First-principles data

SevenNet-l3i5 (machine-learned potential) run on Cd5Hg2Se7 (space group R3m) finished: elastic constant C44 = 11.54 GPa, Poisson's ratio (Hill average) = 0.363, longitudinal speed of sound in a polycrystal = 3.228 km/s, transverse speed of sound in a polycrystal = 1.495 km/s, elastic Debye temperature = 161.0 K
SevenNet-l3i5 (machine-learned potential) run on L11 PtCu (space group R-3m) finished: elastic constant C44 = 45.15 GPa, Poisson's ratio (Hill average) = 0.358, longitudinal speed of sound in a polycrystal = 4.111 km/s, transverse speed of sound in a polycrystal = 1.931 km/s, elastic Debye temperature = 268.4 K [expt.: Debye temperature 314 K (from the low-temperature heat capacity, on a sample with 50.44 at.% Pt)]